Calculated properties

Pt2SSe5Ta [P3m1], 1 GPa by r2SCAN+D3(BJ) -> density of states N(E) averaged over approximately EF ± 0.2 eV 0.257 states/eV per atom
Fe2IrRuSn4Sr2 [C222], lattice fixed to that of Sr2IrRuFe2Ge4 by DFT-LDA -> density of states N(E) averaged over approximately EF ± 0.2 eV 0.938 states/eV per atom, spin polarization around the Fermi energy -49.17 %, largest local magnetic moment (spin contribution) 0.991 μB
NbPtZn [P-6m2] by vdW-DF3-opt1 -> density of states N(E) averaged over approximately EF ± 0.2 eV 0.421 states/eV per atom, mean Fermi velocity ⟨vF⟩ 5.651 10⁵ m/s
CaCuPtSi2 [I-4m2], (001) biaxial strain, ε = +1.2% by HSEsol -> density of states N(E) averaged over approximately EF ± 0.2 eV 0.336 states/eV per atom, E(ε) − E(0) 2.387 meV per atom, ⟨σ∥⟩ (tension positive) 2.088 GPa
GaNb2Ti [P4/mmm] by r2SCAN+SOC -> density of states N(E) averaged over approximately EF ± 0.2 eV 0.940 states/eV per atom
In2Pd3Zn [P4/mmm] by DFT (PBEsol) -> density of states N(E) averaged over approximately EF ± 0.2 eV 0.354 states/eV per atom, isotropic shear modulus μ (Hill approximation) 36.52 GPa, Hill-averaged Young's modulus 101.2 GPa, c11 165.6 GPa, c12 140.7 GPa, c13 135.0 GPa
CaCo2PbSi [I4mm] by DFT (PBEsol) -> density of states N(E) averaged over approximately EF ± 0.2 eV 0.437 states/eV per atom, isotropic shear modulus μ (Hill approximation) 48.24 GPa, Hill-averaged Young's modulus 122.1 GPa, c11 151.4 GPa, c12 68.66 GPa, c13 62.53 GPa
full-Heusler Co2FeSi by DFT-LDA -> density of states N(E) averaged over approximately EF ± 0.2 eV 1.466 states/eV per atom, mean Fermi velocity ⟨vF⟩ 1.862 10⁵ m/s, spin polarization around the Fermi energy -71.29 %, largest local magnetic moment (spin contribution) 2.461 μB; vs measured: ordered moment = 2.6 μB (L2_1 full Heusler, for Fe, 300 K, XMCD at L2)
Al3Cu3Ir2 [P-62m] by optB88-vdW -> density of states N(E) averaged over approximately EF ± 0.2 eV 0.281 states/eV per atom
ruthenium (Ru), +3% [0001] uniaxial strain by DFT-LDA -> density of states N(E) averaged over approximately EF ± 0.2 eV 0.799 states/eV per atom, mean Fermi velocity ⟨vF⟩ 6.627 10⁵ m/s, σ (uniaxial, tension positive) 18.73 GPa
Al2BaCu2Mg [P-3m1] by DFT-LDA -> density of states N(E) averaged over approximately EF ± 0.2 eV 0.512 states/eV per atom
SeSiZr3 [Cmcm] by rSCAN -> density of states N(E) averaged over approximately EF ± 0.2 eV 0.472 states/eV per atom
CuSnBiTe [R3m] by vdW-DF-cx -> density of states N(E) averaged over approximately EF ± 0.2 eV 0.147 states/eV per atom
sodium diselenide (NaSe) [Immm] by BLYP -> density of states N(E) averaged over approximately EF ± 0.2 eV 0.469 states/eV per atom, mean Fermi velocity ⟨vF⟩ 5.150 10⁵ m/s
GaPS2Sc4 [P2/m] by r2SCAN+SOC -> density of states N(E) averaged over approximately EF ± 0.2 eV 0.252 states/eV per atom
FeTi2 [Cmcm] by DFT (PBEsol) -> density of states N(E) averaged over approximately EF ± 0.2 eV 0.767 states/eV per atom
SnSiGe2 [P3m1], +3% biaxial strain in the (0001) plane by HLE17 (remark: doubtful: the k-mesh, or the interpolation on it, may be too coarse) -> density of states N(E) averaged over approximately EF ± 0.2 eV 0.052 states/eV per atom
Ge3MoSiW [Cm], +1% strain along the [100] axis, no transverse cell relaxation by r2SCAN meta-GGA -> density of states N(E) averaged over approximately EF ± 0.2 eV 0.153 states/eV per atom, E(ε) − E(0) 1.925 meV per atom, σ (uniaxial, tension positive) 4.079 GPa
O3V5Zr [P31m] by optB88-vdW+SOC -> density of states N(E) averaged over approximately EF ± 0.2 eV 0.841 states/eV per atom
Ba [Im-3m], +3% biaxial strain in the (001) plane by r2SCAN meta-GGA -> density of states N(E) averaged over approximately EF ± 0.2 eV 1.290 states/eV per atom, mean Fermi velocity ⟨vF⟩ 3.723 10⁵ m/s, ħω_p (directional average) 2.745 eV, basal-plane Drude plasma energy ħω_p 2.782 eV, free-carrier plasma energy in the c direction 2.671 eV, orientationally averaged ρλ figure of merit 27.45 10⁻¹⁶ Ω m²
L12 Pd3Pt [Pm-3m] by DFT (PBEsol) -> density of states N(E) averaged over approximately EF ± 0.2 eV 1.922 states/eV per atom, mean Fermi velocity ⟨vF⟩ 2.820 10⁵ m/s
Zr2CdN [Cmcm] by OFR2 -> density of states N(E) averaged over approximately EF ± 0.2 eV 0.512 states/eV per atom
cubic rhenium trioxide by PBEsol+SOC -> density of states N(E) averaged over approximately EF ± 0.2 eV 0.218 states/eV per atom, mean Fermi velocity ⟨vF⟩ 8.431 10⁵ m/s
NiPdSi2 [Pmc21] by DFT (PBEsol) -> density of states N(E) averaged over approximately EF ± 0.2 eV 0.245 states/eV per atom
In3Mg [I4/mmm], lattice fixed to that of TiIn3 by r2SCAN meta-GGA -> density of states N(E) averaged over approximately EF ± 0.2 eV 0.348 states/eV per atom, mean Fermi velocity ⟨vF⟩ 14.25 10⁵ m/s
Ge2LaPdSi [I4mm], (100) biaxial strain, ε = +2% by DFT-LDA -> density of states N(E) averaged over approximately EF ± 0.2 eV 0.255 states/eV per atom, ⟨σ∥⟩ (tension positive) 2.781 GPa
CaGa4Pt2Sr [Amm2] by OFR2 -> density of states N(E) averaged over approximately EF ± 0.2 eV 0.427 states/eV per atom
indium (In) [P63/mmc], relaxed from P63/mmc by DFT (PBEsol) (remark: doubtful: the k-mesh, or the interpolation on it, may be too coarse) -> density of states N(E) averaged over approximately EF ± 0.2 eV 0.456 states/eV per atom
AgNiRuTa [Pmmm] by BEEF-vdW -> density of states N(E) averaged over approximately EF ± 0.2 eV 0.248 states/eV per atom, mean Fermi velocity ⟨vF⟩ 3.483 10⁵ m/s
Au3Cu [Pm-3m], applied [110]–[001] shear of +1.2% by r2SCAN meta-GGA (remark: doubtful: the k-mesh, or the interpolation on it, may be too coarse) -> density of states N(E) averaged over approximately EF ± 0.2 eV 0.314 states/eV per atom, mean Fermi velocity ⟨vF⟩ 9.049 10⁵ m/s
nickel monosilicide (NiSi) [P63/mmc] by DFT (PBEsol) -> density of states N(E) averaged over approximately EF ± 0.2 eV 0.481 states/eV per atom, mean Fermi velocity ⟨vF⟩ 7.092 10⁵ m/s, total energy with respect to the Pnma structure 553.0 meV per atom
N2NbZr [Pmma] by DFT (PBEsol) -> density of states N(E) averaged over approximately EF ± 0.2 eV 0.441 states/eV per atom, isotropic shear modulus μ (Hill approximation) 163.6 GPa, Hill-averaged Young's modulus 414.8 GPa, ν_VRH 0.268, longitudinal sound speed in the polycrystalline material 8.055 km s⁻¹, transverse acoustic velocity vT in polycrystalline form 4.537 km s⁻¹